Simulation summary

MnNa2Cl4 (Pbam) by PBE+U -> net magnetization 0.71 Bohr magnetons per atom
ScLa2FeO6 (R-3) by DFT (r2SCAN) (remark: not the ground state) -> net magnetization 0.50 Bohr magnetons per atom
CrF2 (P21/c) by DFT (r2SCAN) -> net magnetization 1.33 Bohr magnetons per atom
CuAu-type PtNi by DFT (PBEsol) -> net magnetization 0.50 Bohr magnetons per atom; vs measured: Ni0.5Pt0.5 (alloy, Fm-3m): saturation moment per atom 0.22 μB (average moment per atom)
CoNiCu (I4mm), (110) surface, 7.0 Å film by DFT (PBEsol) -> net magnetization 0.78 Bohr magnetons per atom
Fe, (110) film, about 14 Å thick, with Ru for the outermost Fe by DFT (PBEsol) -> net magnetization 1.62 Bohr magnetons per atom
(110) fcc cobalt surface, 4.9 Å film by DFT (PBEsol) -> net magnetization 1.69 Bohr magnetons per atom
Ni2Fe3 (Immm) by DFT (LDA) -> net magnetization 1.60 Bohr magnetons per atom; vs measured: Fe0.6Ni0.4 (alloy, Fm-3m): saturation moment per atom 1.78 μB (magnetisation)